- 1T-vanadium diselenide (P-3m1): vdW-DF2 cell volume per atom 23 Å³ per atom
- C14 NbMn2: rVV10 cell volume per atom 13 Å³ per atom
- calcite-type gallium borate (R-3c): DFT (PBEsol) cell volume per atom 9 Å³ per atom [lab value: volume 8.53 Å³/atom (100 K, diffraction)]
- rhombohedral tetracesium lead hexabromide: vdW-DF2 cell volume per atom 46 Å³ per atom [lab value: volume 42.84 Å³/atom (diffraction)]
- tetragonal CsO2 (I4/mmm): DFT-LDA cell volume per atom 21 Å³ per atom [lab value: volume 24.55 Å³/atom (diffraction)]
- Ruddlesden-Popper strontium orthotitanate: MS2 cell volume per atom 14 Å³ per atom [lab value: volume 13.58 Å³/atom (diffraction)]
- CsLu7Se11 (Cmce): BLYP cell volume per atom 31 Å³ per atom [lab value: volume 28.19 Å³/atom (293 K, diffraction)]
- indium(III) telluride (Imm2): PBE0 cell volume per atom 37 Å³ per atom [lab value: In2Te3 (F-43m): volume 35.18 Å³/atom (diffraction)]
- Rh (Fm-3m): MS2 cell volume per atom 14 Å³ per atom [lab value: volume 13.75 Å³/atom (diffraction)]
- FeB-type YNi: optB86b-vdW cell volume per atom 20 Å³ per atom [lab value: volume 20.34 Å³/atom (diffraction)]
- nickel phosphorus trisulfide (C2/m): rev-vdW-DF2 cell volume per atom 18 Å³ per atom
- cerium monosilicide (Pnma): DFT (PBE) cell volume per atom 23 Å³ per atom [lab value: volume 24.42 Å³/atom (diffraction)]
- rock-salt SrS (Fm-3m): MS2 cell volume per atom 27 Å³ per atom [lab value: volume 27.27 Å³/atom (diffraction)]
- calcium hexaboride (Pm-3m): r2SCAN+rVV10 cell volume per atom 10 Å³ per atom [lab value: volume 10.21 Å³/atom (diffraction)]
- RbCuZrSe3 (rubidium copper zirconium selenide) (Cmcm): DFT (PBEsol) cell volume per atom 25 Å³ per atom
- Ba-Sn compound BaSn5 (P6/mmm): PBE+D3 cell volume per atom 29 Å³ per atom